DFT results

With r2SCAN meta-GGA, we obtain for OsBr4 (Cmmm) a volume of 30 Å3/atom. With HSE06 hybrid DFT, we obtain for tetragonal ZrOS (P4/nmm) a volume of 14 Å3/atom. As measured, ZrOS (P213) has a volume of 15.40 Å³/atom (diffraction). With r2SCAN+U, we obtain for CoAsO4 (I41md) a volume of 9 Å3/atom. Calculations on CsNa2Br3 (Immm) with r2SCAN+rVV10 yield a volume of 33 Å3/atom. Calculations on Y3Ni2PtAl3 (P-62m) with r2SCAN meta-GGA yield a volume of 19 Å3/atom. Calculations on SbC2F3 (Pm) with r2SCAN+rVV10 yield a volume of 14 Å3/atom. With r2SCAN+D4, we obtain for LiCuSbO4 (P2/c) a volume of 11 Å3/atom. With r2SCAN+rVV10, we obtain for Rb2HfBr6 (P-3m1) a volume of 33 Å3/atom. With r2SCAN meta-GGA, we obtain for CsLu2Cu3Se5 (Cmcm) a volume of 23 Å3/atom. In experiments on it, the volume is 23.17 Å³/atom (diffraction). Calculations on SbICl8 (Cm) with optB86b-vdW yield a volume of 31 Å3/atom. When SbICl8 (P41) is measured, the volume is 29.48 Å³/atom (diffraction). Calculations on PrHg4Cd2 (I4/mmm) with r2SCAN meta-GGA yield a volume of 24 Å3/atom. With r2SCAN meta-GGA, we obtain for NaPtAs (P63/m) a volume of 22 Å3/atom. With r2SCAN+rVV10, we obtain for Bi2B6O9S3 (P-1) a volume of 14 Å3/atom. Calculations on CeHfNi8B2 (P6/mmm) with r2SCAN meta-GGA yield a volume of 12 Å3/atom. With r2SCAN0, we obtain for Na2CaBe2F8 (C2/c) a volume of 12 Å3/atom. With GGA-PBEsol, we obtain for half-Heusler ZrPdSn a volume of 21 Å3/atom. Measurements on it find a volume of 21.05 Å³/atom (diffraction). Calculations on KRh(CN)2 (Amm2) with GGA-PBEsol yield a volume of 17 Å3/atom. With r2SCAN+rVV10, we obtain for Fe2CoIr (P4/mmm) a volume of 12 Å3/atom. With HSEsol, we obtain for MgTe2O5 (P42/nbc) a volume of 14 Å3/atom. When MgTe2O5 (Pbcn) is measured, the volume is 14.44 Å³/atom (295 K, diffraction). With r2SCAN meta-GGA, we obtain for Rh3Tl4Pb2 (I4/mcm) a volume of 22 Å3/atom. Calculations on Sr2FeSb4 (C2) with r2SCAN meta-GGA yield a volume of 31 Å3/atom. With r2SCAN+rVV10, we obtain for LiGa2BrCl6 (Cc) a volume of 29 Å3/atom. With r2SCAN+rVV10, we obtain for TiAsSe (P4/nmm) a volume of 18 Å3/atom. With r2SCAN+rVV10, we obtain for Ba2MgCl6 (Fm-3m) a volume of 25 Å3/atom. With r2SCAN meta-GGA, we obtain for Rb2Sr2Ir2O9 (P-6m2) a volume of 16 Å3/atom. Calculations on BaCuZnAs2 (P4/nmm) with r2SCAN meta-GGA yield a volume of 22 Å3/atom. With r2SCAN meta-GGA, we obtain for USiB (Pnma) a volume of 15 Å3/atom. With r2SCAN meta-GGA, we obtain for Li7SiF3 (P4/mmm) a volume of 12 Å3/atom. Calculations on Cs2NbOCl4F (I4mm) with r2SCANh yield a volume of 29 Å3/atom. Calculations on Co2GeS4 (P-42m) with r2SCAN meta-GGA yield a volume of 20 Å3/atom. With r2SCAN+U, we obtain for BaMn3O4 (P21) a volume of 16 Å3/atom. With HSE06 hybrid DFT, we obtain for RbBiF6 (R-3) a volume of 18 Å3/atom. In experiments on it, the volume is 16.93 Å³/atom (diffraction).